DFT results

AlHgPd6 in No. 225 by DFT-r2SCAN -> mass per unit volume 11.69 g/cc, energy above the convex hull of competing phases 69 meV per atom, cohesive energy of the solid 3.93 eV atom⁻¹, N(E_F) 0.77 per eV per atom
KNa(HNO3)4(NO3)2 in P1 by r2SCAN+rVV10 -> V/N 11.3 A^3/atom
Y3Th2Sn3 in P63/mcm by DFT-r2SCAN -> V/N 30.0 A^3/atom
NaGaOS in Cmcm by r2SCAN+rVV10 -> net magnetic moment μ 0.00 μB/atom
BrGaS in No. 29 by HSE06+D3 -> calculated E_gap 3.88 eV
BaO4Tm2 in No. 63, interstitial H atom (H_i) by the study of a defect (r2SCAN, against HSE06's band edges) -> E_f(defect) at E_F = (E_V + E_C)/2 for the most favorable chemical potentials -0.11 eV
C3GaNSi3 in No. 38 by DFT-r2SCAN -> hydrogenic donor ionization energy E_D 44.9 meV, hydrogenic donor radius 15.9 Å, effective static dielectric constant seen by a point charge 10.0
CuAu2TaTe4 in I222, (010) surface by r2SCAN+rVV10 -> γ_surf 0.18 J/m²
O49Ta2Ti22 in No. 25 by r2SCAN+U -> E_form -3.26 eV atom⁻¹
HfTi2Si6 in Cmcm, (011) surface by DFT-r2SCAN -> work function Φ 4.76 eV
LaSiAsO6 in P312, (10-11) surface by DFT-r2SCAN -> γ_surf 1.03 J/m²
MgO in No. 194 by DFT-HSE06 -> V/N 9.4 A^3/atom [experiment: MgO (Fm-3m): volume = 9.35 Å³/atom (300 K, diffraction)]